Compound, Space group, Method, Volume [A^3/atom], measured
FeB, Pnma, PET-OMat-S (machine-learned potential), 8.0, "volume 8.23 Å³/atom (300 K, diffraction)"
orthorhombic PdS2, Pbca, rev-vdW-DF2, 19.1, volume 18.99 Å³/atom (diffraction)
PbSnBr₆, R3, PET-OMAD-S+D3(BJ) (machine-learned potential), 31.2, -
BaCaHfTiO6, I-4, MACE-MPA-0 (machine-learned potential), 13.2, -
CsKTe3, Cmc21, DFT-PBE, 43.5, -
antifluorite Mg2Sn, Fm-3m, PET-OMAD-S (machine-learned potential), 25.5, volume 25.80 Å³/atom (diffraction)
Pt₂Al₃, P3̄m1, DFT-PBEsol, 15.9, -
Ti₄NbRu₅, P4/m, MACE-MPA-0 (machine-learned potential), 14.8, -